First-principles data

Within GGA-PBEsol, B1 aluminium nitride (ε_biax = -0.5% in the (111) plane) is found to have a calculated min. direct gap of 5.693 eV. In the lab, AlN (F-43m) shows a smallest direct gap of 5.93 eV (film, spectroscopic ellipsometry).
orthorhombic titanium(IV) oxide (TiO2) [Pmmn] was studied in GGA-PBEsol (remark: without LO-TO splitting), where its maximum zone-center phonon frequency (no LO-TO splitting) equals 697 1/cm. Experimentally, TiO2 (P42/mnm) has a highest zone-centre phonon of 828 cm⁻¹ (300 K, polarised Raman).
tetragonal BaRuAs [P4/nmm] was studied in OFR2, where its atomic volume equals 28.2 Å³/atom.
tetragonal Cs3RbS2 [P-4m2] was studied in GGA-PBEsol, where its atomic volume equals 41.8 Å³/atom.
tetragonal Ag5Al3 [P4/mmm] was studied in HSE (remark: doubtful: it includes the strain energy of another functional's geometry), where its formation enthalpy equals -0.03 eV per atom.
K2InH5 [P4/mmm] was studied in HSE, where its calculated min. direct gap equals 2.467 eV and its m_h* (harmonic average over directions) equals 0.733 m_e.
Hg4STe3 [C2/m] was studied in mBEEF (remark: doubtful: it includes the strain energy of another functional's geometry), where its formation enthalpy equals 0.01 eV per atom.
Within PET-OMAD-S (machine-learned potential), rhombohedral trinickel carbide (ε_biax = +2% in the (10-10) plane) is found to have an E(ε) − E(0) of 6.169 meV atom⁻¹ and a mean in-plane stress (negative in compression) of 5.272 GPa.